Formula	Symmetry	Theory	Result	experimental value
EuIF	Pnma	r2SCAN+rVV10	volume per atom 26.4 Å³/atom	-
K2NaGaP2	Ibam	PBE	volume per atom 26.1 Å³/atom	volume = 25.56 Å³/atom (diffraction)
VMoCo2B6	Amm2	PBE	compression modulus 300 GPa	-
Sr3PCl3	Pm-3m	HSE06, on r2SCAN's cells	pressure coefficient of the HSE06 band gap -67.6 meV per GPa	-